When Ca2AlTaO6 (space group P4/mmm) is calculated with HSE06@PBE, the calculated band-gap energy is 3.53 eV.

We ran HSE06@PBE on In4GaAlP6 (space group No. 6) (+3% strain along the [100] axis, no transverse cell relaxation) and found that its calculated band-gap energy is 1.28 eV.

We ran DFT-HSE06 on Nb2O5 (space group No. 55) (+0.75% equibiaxial strain in (001)) and found that its calculated band-gap energy is 3.80 eV. In experiments on unstrained Nb2O5 (phase not stated), the band gap is 3.4 eV (approximate).

We ran DFT-PBEsol on Ni3In5Al (space group No. 156) and found that its calculated band-gap energy is 0.00 eV.

We ran DFT (LDA) on MgZn2O3 (space group Cmc21) and found that its calculated band-gap energy is 1.44 eV. In the lab, MgZn2O3 (alloy, P63mc) shows a band gap of 3.99 eV (film, optical transmission).

When MgZrO3 (space group No. 99) is calculated with GW (G₀W₀@PBE), the calculated band-gap energy is 3.63 eV.

When Mg3P2 (space group No. 164) (+0.5% equibiaxial strain in (0001)) is calculated with GW (G₀W₀@LDA), the calculated band-gap energy is 1.93 eV. As measured, unstrained Mg3P2 (Ia-3) has a band gap of 1.6 eV (approximate value).

We ran DFT-PBE on CdZn3S2Se2 (space group No. 156) (-2.4% axial strain in the [1-100] direction) and found that its calculated band-gap energy is 0.62 eV.

We ran DFT-PBE on LaIn2BO6 (space group No. 155) and found that its calculated band-gap energy is 0.60 eV.

When HfZrO4 (space group No. 11) (-1% equibiaxial strain in (001)) is calculated with DFT-PBE, the calculated band-gap energy is 4.16 eV.

When W3MoTeSe7 (space group Pm) is calculated with PBE+D3(BJ), the calculated band-gap energy is 0.00 eV.

When BaSrHf2O6 (space group No. 123) (+1.5% equibiaxial strain in (110)) is calculated with HSE06@PBE, the calculated band-gap energy is 5.28 eV.

We ran rev-vdW-DF2 on Li4AuCuSb2 (space group No. 160) (+2% equibiaxial strain in (0001)) and found that its calculated band-gap energy is 0.00 eV.

When gamma-Li3PO4 is calculated with HSE06@PBE, the calculated band-gap energy is 7.58 eV. In the lab, it shows an optical gap of 8.37 eV (single crystal, 78 K, optical absorption edge at K = 100 cm-1).

When Pb3Hf2S7 (space group No. 139) is calculated with r2SCANh, the calculated band-gap energy is 1.43 eV.

We ran HSE06@PBE on tetragonal GeO2 (+0.75% equibiaxial strain in (110)) and found that its calculated band-gap energy is 2.76 eV. When unstrained GeO2 (rutile, P42/mnm) is measured, the band gap is 4.68 eV (10 K, optical absorption).

We ran RPBE on HfTiSi4 (space group F222) and found that its calculated band-gap energy is 0.00 eV.

We ran TPSS on AgCuAs2S2 (space group No. 31) and found that its calculated band-gap energy is 0.00 eV.

We ran revTPSS on WSeS (space group No. 164) and found that its calculated band-gap energy is 0.75 eV. Experiment gives WSeS (P3m1) an optical gap of 1.89 eV (film, 1 layer, 4 K, reflectance contrast and photoluminescence).

When RuNi3CuAl5 (space group No. 99) is calculated with revTPSS, the calculated band-gap energy is 0.00 eV.

We ran DFT-PBEsol on orthorhombic NbPO5 (space group No. 62) (-2% axial strain in the [100] direction) and found that its calculated band-gap energy is 2.38 eV.

When SnO2 (space group No. 61) (at the lattice parameters of TiO2) is calculated with HSEsol, the calculated band-gap energy is 2.93 eV. Experimentally, unstrained SnO2 (tetragonal, P42/mnm) has a band gap of 3.6 eV.

When Au2CuSn3 (space group No. 12) (+1.5% equibiaxial strain in (001)) is calculated with DFT-PBE, the calculated band-gap energy is 0.00 eV.

When WNbS4 (space group P-6m2) (+1% biaxial strain in the (0001) plane) is calculated with DFT-PBEsol, the calculated band-gap energy is 0.00 eV.